Crystal; Space group; Case; Method; Remark; Result; experiment
columbite-type magnesium niobate; -; -; DFT (r2SCAN); -; ε_∞ (r2SCAN) 4.51; -
ZrNi2Rh; P4/mmm; (111) facet; RPBE; on (111), with the saddle 0.13 eV below the gas; DFT-RPBE H2O dissociation barrier starting from the gas-phase molecule 0.00 eV; -
Hf4NbN5; I4/m; (001) facet; DFT (r2SCAN); -; surface energy γ 1.6 J/m^2; -
Ru2Ir; I4/mmm; (103) surface; RPBE; on (103), next to Ru; "activation barrier E_a for N2(ads) dissociation calculated with the RPBE functional 1.57 eV; DFT-RPBE N2 dissociation barrier starting from the gas-phase molecule 1.15 eV; RPBE dissociative adsorption energy of N2 (adjacent fragments) -1.06 eV; RPBE transition-state energy for N2 dissociation 1.152 eV"; -
Co2AlSi2; P-3m1; -; DFT (r2SCAN); -; "r.m.s. velocity on the Fermi surface 5.76 10⁵ m/s; ω_p,a 4.84 eV; ħω_p,b 4.84 eV; c-axis plasma frequency 3.73 eV"; -
ordered Sn0.9375Ge0.0625H4; P1; (1-10) facet; r2SCAN+rVV10; -; surface energy γ 0.1 J/m^2; -
CaAgF3; R3c; -; DFT (r2SCAN); -; "density ρ 4.39 g/cm3; energy relative to competing phases 75 meV/atom; cohesive energy per atom 4.45 eV/atom"; -
ThHfN2; R-3m; (10-14) facet, slab: large; the study of adsorption in HSE06+D4 (starting from r2SCAN's structures); -; O adsorption energy (HSE06+D4) -1.995 eV; -
Ir3Al5; C2/c; (111) facet; DFT (r2SCAN); -; surface energy γ 1.6 J/m^2; -
Ga4Al2O9; P-3c1; -; hybrid DFT (HSE06); -; minimum direct CB1–CB2 splitting near the CBM (HSE06, up to 5 eV) 1.17 eV; -
Hf3Rh4Si4; Immm; -; DFT (r2SCAN); -; net magnetization 0.0 Bohr magnetons per atom; -
ordered Sr0.5Ca0.5O; I41/amd; -; hybrid DFT (HSE06); -; calculated E_g^dir 5.02 eV; -
Cu6Ge; R-3; -; DFT (r2SCAN); -; calculated E_g 0.0 eV; -
Mg2Rh3Sb; P-3m1; -; DFT (r2SCAN); -; "density ρ 8.70 g/cm3; energy relative to competing phases -2 meV/atom; cohesive energy per atom 4.35 eV/atom; total DOS at the Fermi energy 0.35 per eV per atom"; -
LaMnSi2; Cmcm; -; DFT (r2SCAN); -; net magnetization 0.0 Bohr magnetons per atom; saturation moment per atom = 0.45 μB (powder, 4.2 K, magnetisation extrapolated to infinite field)
corundum-type rhodium sesquioxide; -; -; DFT (r2SCAN); -; cell volume per atom 11 Å^3/atom; -
AgHg8Cd23Te32; P-42m; -; r2SCAN+rVV10; -; "shear modulus of elasticity 11 GPa; elastic modulus (E) 31 GPa"; -
LiCuIn2Se4; I-4; -; an optimally tuned hybrid with spin-orbit coupling; -; calculated E_g 2.1 eV; LiCuIn2Se4 (alloy, I-42d): band gap = 1.5 eV
Na2Mg(CO3)2; R-3; -; hybrid DFT (HSE06); -; calculated E_g 6.6 eV; -
FeNi3Be2; P4/mmm; (103) facet; DFT (r2SCAN); on (103), O next to Be and Ni, H to Fe and Ni; dissociative chemisorption energy of H2O with fragments on neighbouring sites at the r²SCAN level -1.66 eV; -
PrCoAl4; Pmma; -; DFT (r2SCAN); -; bulk modulus 95 GPa; -
copper metaborate CuB2O4; -; -; DFT (r2SCAN); the magnetic order is undecided; "maximum local magnetic moment 0.70 μB; volume magnetization μ_0M 0.13 T; energy gain of the FM state over the most stable alternative spin configuration -4 meV per magnetic atom"; -
CaMg2N2 (calcium magnesium nitride); P-3m1; -; QSGW with the vertex; -; "bandgap E_g (QSGW + vertex) 4.00 eV; minimum vertical gap E_g,dir at the vertex-corrected QSGW level 4.00 eV"; band gap = 3.2 eV (trigonal P-3m1, powder, 300 K, diffuse reflectance)
BaFeTeO6; C2; -; r2SCANh; the magnetic order is undecided; net magnetization 0.0 Bohr magnetons per atom; -
β-germanium(IV) nitride; -; -; hybrid DFT (HSE06); -; enthalpy of formation -0.1 eV/atom; Ge3N4 (phase not stated): formation enthalpy = -65.3 kJ/mol, or -0.0967 eV/atom (298 K)
D019 Ti3Ga; -; (0001) facet; DFT (r2SCAN); -; surface energy γ 2.1 J/m^2; -
MgPd2Sn2; Pmmn; (113) facet; DFT (r2SCAN); -; surface energy γ 0.9 J/m^2; -
face-centered cubic gold; -; -; DFT (PBEsol); -; average energy of a set of vacancies 0.63 eV; -
CoTe2O5; Pbcn; (001) surface, on: cation; r2SCAN+U; -; "adsorption energy of H2O at a cation site -0.76 eV; adsorption energy of NH3 at a cation site -0.75 eV; ΔΔE_ads(H2O − NH3) at a metal/metalloid ion site 0.00 eV"; -
Zn8Ge3Si4CP16; I-4; (105) facet; DFT (r2SCAN); -; surface energy γ 1.0 J/m^2; -
Fe7Ni5; Cmmm; neutral missing Fe atom (v_Fe), iron-rich environment; DFT (r2SCAN); -; formation energy E_f 1.7 eV; -
Sc2ZrAg; Fm-3m; (110) facet; DFT (r2SCAN); -; surface energy γ 1.2 J/m^2; -